DFT results

When rutile-type zirconia ((001) in-plane biaxial strain of +1.2%) is calculated with DFT-PBEsol, the theoretical E_g (direct) is 3.556 eV. Experimentally, unstrained ZrO2 (monoclinic, P21/c) has a smallest direct gap of 5.3 eV (electron energy loss spectroscopy).
We ran GW (G₀W₀@PBE) on YNbO4 in P-4m2 (at 6 GPa) and found that its theoretical VBM–CBM gap is 2.84 eV. As measured, YNbO4 (monoclinic fergusonite, C2/c) at ambient pressure has a band gap of 4.55 eV (powder, UV-vis diffuse reflectance).
We ran HSE06@PBE on Y2InGaO6 in R3 (+4.5% shear strain between [1-100] and [0001]) and found that its theoretical VBM–CBM gap is 4.47 eV.
When tetragonal Pb4SSe3 in P4/mmm is calculated with DFT-r2SCAN, the mean atomic volume is 28.7 Å³/atom.
When fcc platinum (at 15 GPa) is calculated with DFT-r2SCAN, the lattice parameter a is 3.881 angstrom, the mass density is 22.17 g/cm^3, the average nearest-neighbour interatomic distance is 2.744 angstrom, the minimum first-shell coordination distance d_min of Pt is 2.744 angstrom, the longest Pt–neighbour distance in the first coordination sphere is 2.744 angstrom and the volumetric strain is -4.706 %. Experiment gives Pt (cubic, Fm-3m) at ambient pressure a density of 21450 kg/m³ (293 K). Experiment gives Pt (fcc, Fm-3m) at ambient pressure a = 3.924 Å.
We ran DFT-r2SCAN on monoclinic titanium zirconium molybdenum silicide Ti2ZrMoSi4 in C2/m and found that its density of electronic states g(E) within roughly 0.2 eV on either side of the Fermi level is 0.492 states/eV per atom.
We ran DFT (LDA) on L12 trinickel silicide and found that its mean magnitude of the group velocity on the Fermi surface is 1.641 10⁵ m/s.
When tetragonal Sb2TiAlO6 in I4/m (at 12 GPa) is calculated with DFT-PBE, the mean atomic volume is 10.9 Å³/atom.
When orthorhombic hafnium zirconium hydride HfZrH4 in Imma is calculated with DFT-r2SCAN (remark: doubtful: the cells may differ in a second way, such as a distortion that only some of them made, so their differences needn't come from the stated change), the mass density is 8.509 g/cm^3, the lattice parameter a is 6.453 angstrom, the b lattice parameter is 10.25 angstrom and the c-axis lattice parameter is 6.460 angstrom.
When tetragonal intermetallic MnAu2 in I4/mmm ((001) in-plane biaxial strain of +0.8%) is calculated with DFT-PBEsol, the lattice parameter a is 3.366 angstrom, the c-axis lattice parameter is 8.562 angstrom, the mass density is 15.37 g/cm^3, the average nearest-neighbour interatomic distance is 2.752 angstrom, the minimum first-shell coordination distance d_min of Au is 2.752 angstrom and the longest Au–neighbour distance in the first coordination sphere is 2.899 angstrom. Experiment gives unstrained MnAu2 (body-centred tetragonal, I4/mmm) a density of 15.33 g/cm³ (powder, Debye-Scherrer X-ray diffraction). Experiment gives unstrained MnAu2 (I4/mmm) a = 3.37 Å.
When Ta3V3C2N in P3 is calculated with DFT-PBEsol, the density of electronic states g(E) within roughly 0.2 eV on either side of the Fermi level is 0.435 states/eV per atom.
We ran DFT-PBE on cubic lead titanate in Pm-3m (remark: doubtful) and found that its electron effective mass is 0.70 m_e.
When monoclinic indium gallium aluminum phosphide InGa2AlP4 in Pm is calculated with DFT-PBEsol, the average nearest-neighbor distance at the 4-coordinate P site is 2.406 angstrom.
When monoclinic Ga4Al4N7As in Pm (at 1.5 GPa) is calculated with DFT-PBE, the lattice parameter a is 5.670 angstrom, the b lattice parameter is 3.234 angstrom, the c-axis lattice parameter is 10.93 angstrom, the mass density is 4.705 g/cm^3, the average nearest-neighbour interatomic distance is 1.954 angstrom and the minimum first-shell coordination distance d_min of As is 2.263 angstrom.
We ran rev-vdW-DF2 on orthorhombic intermetallic HfTaCo6Al4 in Pmm2 and found that its magnetization M is 0.22 μ_B/atom.
When monoclinic W2Mo2SeTe7 in Pm (uniaxial [010] strain of -1.5%) is calculated with rev-vdW-DF2, the longest Mo–neighbour distance in the first coordination sphere is 2.749 angstrom and the average transverse strain is 0.287 %.
When GaC2N in Pmm2 is calculated with PET-OMat-S (machine-learned potential), the E_form is 0.68 eV per atom.
We ran DFT-PBEsol on monoclinic europium gallium oxide EuGaO3 in C2/m (uniaxial [100] strain of +1.6%) and found that its density of electronic states g(E) within roughly 0.2 eV on either side of the Fermi level is 0.875 states/eV per atom, its spin polarisation near the Fermi level is 100 %, its largest atomic spin magnetic moment is 5.973 Bohr magnetons, its E(ε) − E(0) is 1.278 meV atom⁻¹ and its uniaxial stress σ (positive in tension) is 1.883 GPa.
When wurtzite boron phosphide ((0001) in-plane biaxial strain of +1%) is calculated with PBEsol+D3(BJ), the mean high-frequency relative permittivity is 9.284. When unstrained BP (zinc-blende, F-43m) is measured, the electronic permittivity is 8.2.
We ran DFT-PBE on Al4SbAs3 in P-43m (-0.75% biaxial strain in the (001) plane) and found that its lowest zone-centre optic mode frequency (negative when imaginary) is 81.54 cm⁻¹.
We ran DFT-PBEsol on cubic cadmium nickel oxide CdNi2O4 in Fd-3m (ferromagnetic (001) sheets with alternating magnetization) and found that its density of electronic states g(E) within roughly 0.4 eV on either side of the Fermi level is 0.518 states/eV per atom, its spin polarisation near the Fermi level is 17.48 %, its largest atomic spin magnetic moment is 1.009 Bohr magnetons and its energy with respect to the ferromagnetically initialized state is 0.70 meV per Ni atom.
We ran PBE+D3(BJ) on rhombohedral indium gallium selenide InGaSe2 in R3m (uniaxial [11-20] strain of +1.2%) and found that its E(ε) − E(0) is 0.694 meV atom⁻¹ and its uniaxial stress σ (positive in tension) is 0.764 GPa.
We ran PET-OMat-S (machine-learned potential) on orthorhombic Mg2Cd2SSeTe2 in Pmm2 ((001)-plane biaxial strain: +1%, cell clamped out of plane) and found that its E(ε) − E(0) is 1.666 meV atom⁻¹ and its mean in-plane normal stress in the tension-positive convention is 0.854 GPa.
We ran DFT-PBEsol on monoclinic zirconium tin nitride Zr5SnN6 in C2/m and found that its average nearest-neighbor distance at the 6-coordinate Zr site is 2.299 angstrom.
We ran MACE-MPA-0+D3(BJ) (machine-learned potential) on monoclinic yttrium mercury zirconium oxide Y2HgZrO6 in P2_1/c and found that its E_form is -2.96 eV per atom.
When a sheet of tin selenide (SnSe) is calculated with DFT-PBEsol, the IP is 4.19 eV.
We ran DFT-r2SCAN on defect chalcopyrite CdAl2S4 in I-4 and found that its theoretical E_g (direct) is 3.460 eV. Experiment gives CdAl2S4 (I-4) a band gap of 3.82 eV (single crystal, 295 K, transmittance and reflectance).
We ran DFT-PBE on hexagonal TiSiC2 in P6_3mc ((0001) in-plane biaxial strain of +2%) (remark: without LO-TO splitting) and found that its highest phonon wavenumber at q = 0 (without LO–TO splitting) is 769 cm⁻¹.
When rhombohedral InBNSb in R3m (+1.5% strain along [11-20], no Poisson relaxation) is calculated with SevenNet-l3i5 (machine-learned potential), the E(ε) − E(0) is 0.904 meV atom⁻¹ and the uniaxial stress σ (positive in tension) is 1.028 GPa.
We ran DFT (LDA) on hexagonal intermetallic NbMoCo6 in P-6m2 and found that its density of electronic states g(E) within roughly 0.2 eV on either side of the Fermi level is 0.983 states/eV per atom and its largest atomic spin magnetic moment is 0.000 Bohr magnetons.
When CsCl-type GdCu is calculated with DFT-PBEsol, the mean atomic volume is 20.5 Å³/atom. When it is measured, the volume is 21.47 Å³/atom (diffraction).
When orthorhombic HfSn2GeO8 in Cmm2 is calculated with DFT (LDA), the theoretical E_g (direct) is 2.063 eV.